DFT results

- NiPdGe (space group P4/nmm): GGA-PBEsol lattice constant a 3.586 Å, lattice constant c 6.213 Å, density 9.883 g/cm³, mean distance to the nearest neighbour 2.387 Å, shortest distance from Pd to its first shell of neighbours 2.448 Å, longest distance from Pd to its first shell of neighbours 3.075 Å [observed: a = 3.595, c = 6.272 Å (PbFCl type, X-ray diffraction), density 9.74 g/cm³ (PbFCl type, X-ray density, X-ray diffraction)]
- In3B3P5As (space group P3m1): GGA-PBE lattice constant a 3.695 Å, lattice constant c 19.14 Å, density 4.451 g/cm³, mean distance to the nearest neighbour 2.194 Å
- La2Si2O7 (space group Fd-3m): GGA-PBE lattice constant a 10.07 Å, density 5.803 g/cm³, mean distance to the nearest neighbour 1.975 Å, shortest distance from La to its first shell of neighbours 2.180 Å, longest distance from La to its first shell of neighbours 2.180 Å [observed: La2Si2O7 (monoclinic, P21/c): density 4.85 g/cm³]
- InGaAlAs3 (space group P3m1): GGA-PBE lattice constant a 4.158 Å, lattice constant c 10.23 Å, density 4.730 g/cm³, mean distance to the nearest neighbour 2.512 Å
- hexagonal perovskite rubidium nickel chloride: r²SCAN lattice constant a 6.968 Å, lattice constant c 5.884 Å, density 3.362 g/cm³, mean distance to the nearest neighbour 2.619 Å, shortest distance from Ni to its first shell of neighbours 2.402 Å, longest distance from Ni to its first shell of neighbours 2.402 Å [observed: a = 6.955, c = 5.906 Å (diffraction)]
- Fe$_2$GeS$_2$Se (space group Pc): GGA-PBEsol lattice constant a 5.700 Å, lattice constant b 5.618 Å, lattice constant c 5.713 Å, density 6.429 g/cm³, mean distance to the nearest neighbour 2.214 Å, β of the conventional cell 112.4 °
- TaSiC$_2$ (space group P6$_3$mc): GGA-PBEsol lattice constant a 3.203 Å, lattice constant c 10.98 Å, density 7.933 g/cm³, mean distance to the nearest neighbour 1.957 Å
- titanium nitride iodide (TiNI), nanosheet, +2% uniaxial strain along a shortest lattice vector: GGA-PBEsol lattice constant a 3.563 Å, lattice constant b 3.924 Å, mean distance to the nearest neighbour 2.269 Å, height between the outermost atoms 5.705 Å, shortest distance from N to its first shell of neighbours 1.996 Å, longest distance from N to its first shell of neighbours 2.031 Å
- 4H-copper, +1.5% uniaxial strain along [11-20]: LDA lattice constant a 2.483 Å, lattice constant c 8.102 Å, density 9.646 g/cm³, mean distance to the nearest neighbour 2.482 Å, shortest distance from Cu to its first shell of neighbours 2.482 Å, longest distance from Cu to its first shell of neighbours 2.526 Å [observed: unstrained Cu (fcc, Fm-3m): density 8.93 g/cm³]
- face-centered cubic platinum: GGA-PBE lattice constant a 3.969 Å, density 20.73 g/cm³, mean distance to the nearest neighbour 2.806 Å [observed: a = 3.924 Å (fcc, 298 K), density 21.45 g/cm³ (pure)]
- VZrSe$_4$ (space group Pc), -1.2% biaxial strain in the (001) plane: GGA-PBEsol lattice constant a 6.161 Å, lattice constant b 6.245 Å, lattice constant c 6.615 Å, density 6.057 g/cm³, mean distance to the nearest neighbour 2.510 Å, shortest distance from Se to its first shell of neighbours 2.391 Å
- V$_2$TlLi$_3$O$_6$ (space group Pc): PBE+U lattice constant a 5.663 Å, lattice constant b 10.07 Å, lattice constant c 5.404 Å, β of the conventional cell 96.80 °
- Ga$_3$In$_4$Sb$_7$ (space group R3m): GGA-PBE lattice constant a 4.575 Å, lattice constant c 78.24 Å, density 5.342 g/cm³, mean distance to the nearest neighbour 2.766 Å
- TiMg$_2$GeO$_6$ (space group R3), +0.5% biaxial strain in the (0001) plane: GGA-PBEsol lattice constant a 5.042 Å, lattice constant c 13.72 Å, density 4.373 g/cm³, mean distance to the nearest neighbour 1.907 Å, shortest distance from Ge to its first shell of neighbours 1.857 Å, longest distance from Ge to its first shell of neighbours 1.996 Å
- Ga2AlN3 (space group P3m1): GGA-PBEsol lattice constant a 3.158 Å, lattice constant c 15.37 Å, density 5.215 g/cm³, mean distance to the nearest neighbour 1.920 Å, shortest distance from Al to its first shell of neighbours 1.896 Å, longest distance from Al to its first shell of neighbours 1.915 Å
- Cu$_7$InO$_4$ (space group P2/m), -3% uniaxial strain along [001]: GGA-PBE lattice constant a 4.503 Å, lattice constant b 6.000 Å, lattice constant c 6.629 Å, density 5.858 g/cm³, mean distance to the nearest neighbour 1.915 Å, shortest distance from In to its first shell of neighbours 2.462 Å